Calculated properties

[DFT (PBEsol)] CaAl₂Ge₂ in P-3m1: DOS within ~0.2 eV of EF = 0.123 states/eV per atom, direction-averaged Drude plasma frequency = 2.066 eV, basal-plane Drude plasma energy ħω_p = 2.281 eV, unscreened plasma frequency along c = 1.548 eV, product of resistivity and electron mean free path, averaged over directions = 62.15 10⁻¹⁶ Ω m², ρλ perpendicular to the c-axis = 53.19 10⁻¹⁶ Ω m²
[DFT (r2SCAN)] cubic CaTiO3 in Pm-3m: computed VBM–CBM gap = 2.3 eV; vs observed: CaTiO3 (Pnma): band gap = 3.4 eV (n-type)
[DFT (PBEsol)] tetragonal BaTiO₃, under 7.5 GPa pressure: V/N = 12 A^3/atom; vs observed: BaTiO3 (P4mm) at ambient pressure: volume = 12.81 Å³/atom (298 K, diffraction)
[DFT (PBE)] CdAg in Pm-3m: DOS within ~0.2 eV of EF = 0.263 states/eV per atom, ⟨vF⟩ = 14.41 10⁵ m/s, VRH shear modulus G = 17.12 GPa, Young's modulus E in the Hill approximation = 47.75 GPa, elastic modulus C11 = 78.65 GPa, elastic modulus C12 = 73.83 GPa
[DFT (PBEsol)] double perovskite Cs₂AgAsCl₆: average high-frequency dielectric constant = 4.862, zero-frequency electronic refractive index (directional average) = 2.205, refractive index difference ne − no = 0.000
[DFT (LDA)] Ni: net magnetic moment μ = 0.6 μB/atom; vs observed: saturation moment per atom = 0.6 μB (bulk value)
[RPBE] TaGe in F-43m: V/N = 26 A^3/atom
[MACE-MPA-0+D3(BJ) (machine-learned potential)] MoWS2Te2 in P-6m2, +0.75% biaxial strain in the (0001) plane (remark: without LO-TO splitting): highest Γ-point phonon frequency = 401 1/cm
[DFT (r2SCAN)] chalcopyrite MgSiAs₂: VRH shear modulus G = 32.62 GPa, Young's modulus E in the Hill approximation = 84.09 GPa, elastic modulus C11 = 106.8 GPa, elastic modulus C12 = 46.19 GPa, elastic modulus C13 = 54.60 GPa
[PBE+D3(BJ)] W₄S₇Se in P3m1, applied [1-100]–[0001] shear of +3.6% (remark: doubtful: the k-points may have missed a band edge, or a crossing of bands): electron band mass = 0.55 m₀
[MEAM (force field)] L12 PdCu₃: lowest zone-center optical phonon frequency (negative if imaginary) = 124.8 1/cm
[HSE06@PBE] Pb₂SrCl₆ in I4/mmm: computed direct gap Eg,dir = 3.270 eV